DFT results

- BaPbSSe [R3m], Ca substituting for Ba, 1 in 7: MACE-MPA-0 (machine-learned potential) substitution energy 0.06 eV
- InGa2AlSb2As2 [Cm, No. 8]: r2SCAN meta-GGA hole effective mass (harmonic mean over directions) 0.093 m_e, alloy formation enthalpy from the Cm parent compounds InGa2AlSb4 and InGa2AlAs4 14.64 meV per atom
- RbNaMg2F6 [P4/mmm, No. 123]: mBJ calculated band gap Eg 10.47 eV
- Ta2TiGe2Si4 (001) [C222, No. 21], film thickness 6.7 Å: DFT (PBE) vacuum work function 4.24 eV
- VCrMo2N4 [P-3m1, No. 164]: DFT (PBE) (remark: doubtful) enthalpy of formation -0.61 eV/atom
- θ-TaN (11-20), film thickness 10.2 Å: DFT (PBE) vacuum work function 4.43 eV [measured: TaN (phase not stated): work function 4.3 eV (film, approximate, gate metal)]
- GaAl3N2P2 [Pm, No. 6], Ge at the P position (next to 2 Al and 2 Ga), 1 of 8 replaced: DFT (PBE) calculated HOMO-LUMO energy gap ΔEHL 0.000 eV
- InGaN2 [P3m1, No. 156], C at the N position (next to 4 Ga), (0001) biaxial strain ε∥ = +2.4% (ordered-cell indexing), 6.25% C: HSEsol calculated HOMO-LUMO energy gap ΔEHL 0.000 eV
- Ni3Si [Pm-3m]: PET-MAD-S 1.6 (machine-learned potential) volume 10.4 A^3/atom
- Cd2ZnS2Se (010) [Cm, No. 8], film thickness 4.0 Å: DFT-LDA ionisation energy 6.02 eV
- 3R-GaSe, nanosheet, 2-layer: HSE06@PBE ionisation energy 5.85 eV [measured: GaSe (P-6m2): ionisation energy 5.4 eV (ultraviolet photoemission in ultrahigh vacuum)]
- LaTe2 (100) [Pma2, No. 28], film thickness 6.8 Å: vdW-DF vacuum work function 3.95 eV
- ZrPtSi [Pnma], (001) surface, 7.5 Å film: PET-OMAD-S (machine-learned potential) specific surface energy 2.37 J/m^2
- WRuN [P4/nmm], (100) surface, 5.7 Å film: vdW-DF-C09 calculated band gap Eg 0.00 eV
- Al4In2P2As3Sb [Cm, No. 8]: DFT (PBE) average electron effective mass 0.11 m_e
- InGa2AlO6 [Cm, No. 8]: SevenNet-0 (machine-learned potential) (remark: doubtful: the cell and its end members may not have kept one structure) alloy formation enthalpy from the Cm parent compounds Ga3AlO6 and In3AlO6 -11.43 meV per atom
- TaSTe [R3m]: PBE+D3(BJ) volume 21.9 A^3/atom
- wurtzite ZnS: DFT (PBE) (remark: doubtful: it includes the strain energy of another functional's geometry) enthalpy of formation -0.81 eV/atom [measured: ZnS (phase not stated): formation enthalpy -202.9 kJ/mol (298.16 K)]
- InGaO3 (0001) [R-3, No. 148], film thickness 14.3 Å: DFT (PBE) electron affinity (EA) 4.57 eV
- Mg5ZnO6 (010) [Cmmm, No. 65], film thickness 6.3 Å: DFT (PBEsol) calculated direct band gap 3.300 eV
- Sc2Y [R-3m], (11-20) surface, 5.0 Å film: DFT (PBEsol) DOS within ~0.2 eV of EF 2.157 states/eV per atom
- CdI2-type MgI2 [P-3m1], sheet, 2 layers: DFT-LDA ionisation energy 6.29 eV
- Cs2PbSnBrCl5 [I4mm]: PET-MAD-S 1.6 (machine-learned potential) enthalpy of formation -1.69 eV/atom
- TiIrO4 (100) [Cmmm, No. 65], film thickness 6.4 Å: r2SCAN+D3(BJ)-ATM specific surface energy 1.47 J/m^2